Calculated properties

γ-AlH3 by PBE => V/N 9.8 Å³/atom [measured: volume = 9.52 Å³/atom (293 K, diffraction)]
wolframite-type MgWO4 (P2/c) by PET-MAD-S 1.6 (machine-learned potential) => V/N 10.9 Å³/atom [measured: volume = 11.00 Å³/atom (diffraction)]
monoclinic Mo1 Ta1 W2 (C2/c, No. 15) by PBEsol => V/N 16.0 Å³/atom
monoclinic Ba1 Cd1 O1 Se1 (Pm, No. 6) by MACE-MPA-0 (machine-learned potential) => V/N 25.3 Å³/atom
MnP-type WP by r2SCAN => V/N 14.5 Å³/atom [measured: volume = 14.39 Å³/atom (diffraction)]
tetragonal O12 Sn1 Sr4 Zr3 (P4/m, No. 83) by SevenNet-0+D3(BJ) (machine-learned potential) => V/N 14.0 Å³/atom
tetragonal ordered Ta0.5Nb0.5C (P4/mmm, No. 123) by PBE => V/N 11.2 Å³/atom
corundum-type In2O3 (R-3c) by PBEsol => V/N 12.8 Å³/atom [measured: volume = 12.61 Å³/atom (diffraction)]